Formula; Space group; System; lab value; Method; Volume [Å³/atom]
Al4P2AsSb; R3m; (0001) plane strained biaxially by -1.5%; -; PBEsol; 22.6
Cd3MgTe2S2; Fmm2; -; -; OFR2; 28.7
PtCo3Ca2; R-3m; -; -; WC; 15.8
SnHgYb; P6_3mc; (0001) plane strained biaxially by -2%; -; r2SCAN; 25.2
kesterite Cu2ZnSnSe4; I-4; at 4.5 GPa; Cu2ZnSnSe4 (I-42m) at ambient pressure: volume = 22.93 Å³/atom (diffraction); PET-OMAD-S (machine-learned potential); 21.3
BiCa2I; R-3m; -; -; optB88-vdW; 35.9
RbAgTe; P63/mmc; -; -; r2SCAN; 34.5
CuRu5MoW; Amm2; -; -; r2SCAN+SOC; 13.8
CrHf4; I4/m; -; -; MACE-MPA-0 (machine-learned potential); 20.1
Ni2PdRuSi8; P4/mmm; -; -; PET-OMat-S (machine-learned potential); 14.4
AgCuAl2O4; P-6m2; -; -; rMS-RPBEl; 10.7
SiCO4; C222_1; -; -; PET-OMAD-S (machine-learned potential); 10.1